We ran r2SCAN on Rh₃VTi₄ (I4/mmm) and found that its n(Ti 3d) per atom summed over filled states is 2.8, its DOS-weighted average of E − EF over occupied Ti 3d states is -2.24 eV, its n(V 3d) per atom summed over filled states is 4.1, its DOS-weighted average of E − EF over occupied V 3d states is -0.99 eV, its n(Rh 4d) per atom summed over filled states is 8.3 and its DOS-weighted average of E − EF over occupied Rh 4d states is -3.59 eV.
We ran r2SCAN on CaCo2Ga (Pmma) and found that its formation energy per atom is -0.2 eV per atom.
We ran HSE06 on Ba2Mn(AsO4)2 (P-1) and found that its magnitude of the largest Mn magnetic moment within atomic spheres is 4.18 Bohr magnetons.
We ran r2SCAN on Pt₂Ni₂TiHf₂As₄ (Pm) and found that its n(Pt 5d) per atom summed over filled states is 8.8, its DOS-weighted average of E − EF over occupied Pt 5d states is -4.19 eV, its n(As 4s) per atom summed over filled states is 1.6, its DOS-weighted average of E − EF over occupied As 4s states is -12.31 eV, its n(As 4p) per atom summed over filled states is 3.8 and its DOS-weighted average of E − EF over occupied As 4p states is -4.59 eV.
We ran r2SCAN on Rh₂MnCr (P4/mmm) and found that its avg. Bader vol. (Cr) is 10.4 Å^3, its avg. Bader vol. (Mn) is 10.6 Å^3 and its avg. Bader vol. (Rh) is 16.7 Å^3.
When forsterite (Mg₂SiO₄) (Pnma) is calculated with r2SCAN, the ratio of bulk to shear moduli (K/G) is 1.57, the longitudinal sound velocity vL is 8.68 km s⁻¹, the shear sound velocity is 5.09 km s⁻¹, the mean sound velocity vm is 5.65 km s⁻¹, the θD is 772 K and the lower limit of lattice thermal conductivity is 2.2 W/m·K. Experimentally, it has a longitudinal speed of sound of 8.57 km/s (forsterite, 298 K, isotropic average from elastic moduli), a transverse speed of sound of 4.94 km/s (olivine structure, polycrystal, bulk density 3.164 g/cm3), a mean speed of sound of 5.553 km/s (measured elastic constants) and a Debye temperature of 768 K (forsterite, calorimetric, low-temperature limit).
When ScNaSi₂O₆ (C2/c) is calculated with r2SCAN, the ratio of bulk to shear moduli (K/G) is 1.74, the longitudinal sound velocity vL is 7.85 km s⁻¹, the shear sound velocity is 4.48 km s⁻¹, the mean sound velocity vm is 4.98 km s⁻¹, the θD is 659 K and the lower limit of lattice thermal conductivity is 1.8 W/m·K.
When the 119Sn Mössbauer spectrum of CsRbSnSe3 (C2/m) is calculated with r²SCAN+rVV10, the Sn isomer shift relative to CaSnO₃ or SnO₂ is 1.50 mm/s, the Sn quadrupole splitting is 1.18 mm/s, the electric field gradient Vzz at Sn is -12.9 ×10²¹ V/m² and the Sn quadrupolar asymmetry parameter ηQ is 0.82.